Calculated properties

hexagonal FeGa2Si (P63/mmc, hexagonal), under biaxial strain of -1.2% in the (0001) plane
functional: r2SCAN+rVV10+SOC
density of states N(E) averaged over approximately EF ± 0.2 eV: 0.358 states/eV per atom
energy relative to the unstrained structure: 4.848 meV atom⁻¹
mean in-plane stress (negative in compression): -5.016 GPa

tetragonal NbPt2Al (P4/mmm, tetragonal)
functional: r²SCAN
crystal density: 13.91 g/cm3
average nearest-neighbor distance ⟨dNN⟩: 2.674 Å
a: 2.874 Å
cell parameter along the c axis: 7.374 Å
mean distance between the platinum site and the 13 closest atoms: 2.827 Å

tetragonal HfZrMoCo (P4mm, tetragonal)
functional: SCAN
magnetic moment per atom: 0.1 Bohr magnetons per atom

triclinic ZnCrP2O7 (P1, triclinic)
functional: GGA-PBEsol
crystal density: 3.870 g/cm3
average nearest-neighbor distance ⟨dNN⟩: 1.612 Å
a: 4.603 Å
unit cell dimension b: 5.250 Å
cell parameter along the c axis: 5.547 Å
mean distance between the chromium site and the 5 closest atoms: 2.121 Å

Zr3Cu4Si2 (P-62m)
functional: HISS
density of states N(E) averaged over approximately EF ± 0.2 eV: 0.286 states/eV per atom

monoclinic Mg2Ta2O7 (C2/m, monoclinic)
functional: HSE03+SOC
theoretical Eg: 5.4 eV

tetragonal ordered Cs0.5Rb0.5I (P4/mmm, tetragonal)
functional: LDA
me*: 0.25 mₑ

tetragonal Ti2SiGeO8 (I-4m2, tetragonal), in the unit cell of Sn2SiGeO8
functional: r²SCAN
remark: without LO-TO splitting
highest optical phonon frequency at Γ: 874 cm⁻¹

rhombohedral P2SSe2 (R-3m, rhombohedral)
functional: HSE06+D3
volume: 20 Å³ per atom

WPt4 (I4/m)
functional: HSE
density of states N(E) averaged over approximately EF ± 0.4 eV: 0.588 states/eV per atom
largest normal-mode wavenumber at the simulation cell's Brillouin-zone center: 181.6 cm⁻¹

Y2ScInN4 (Cmmm), -3% uniaxial strain along [010]
functional: optB88-vdW
theoretical direct band gap: 0.730 eV

tetragonal YCuMnGe2 (I-4m2, tetragonal), [110] axis strained uniaxially by -0.75%
functional: HISS
density of states N(E) averaged over approximately EF ± 0.2 eV: 0.303 states/eV per atom
spin polarisation in the vicinity of the Fermi level: -49.27 %
maximum local spin moment: 4.210 Bohr magnetons
energy relative to the unstrained structure: 0.392 meV atom⁻¹
uniaxial stress (tension positive): -0.987 GPa

rhombohedral Ti4TaV3C4 (R3m, rhombohedral)
functional: SG4
heat of formation: -0.6 eV per atom

rhombohedral RhPd (R-3m, rhombohedral)
functional: r²SCAN
volume: 14 Å³ per atom

tetragonal VRu2Zn (P4/mmm, tetragonal), [110] axis strained uniaxially by -1.5%
functional: GGA-PBEsol
density of states N(E) averaged over approximately EF ± 0.2 eV: 0.670 states/eV per atom
Fermi velocity averaged over the Fermi surface: 3.583 10⁵ m/s
energy relative to the unstrained structure: 2.675 meV atom⁻¹
uniaxial stress (tension positive): -4.323 GPa

wurtzite BeO, [1-100] axis strained uniaxially by +1%
functional: HSE
theoretical Eg: 9.5 eV
lab value: unstrained BeO (wurtzite, P63mc): band gap = 10.6 eV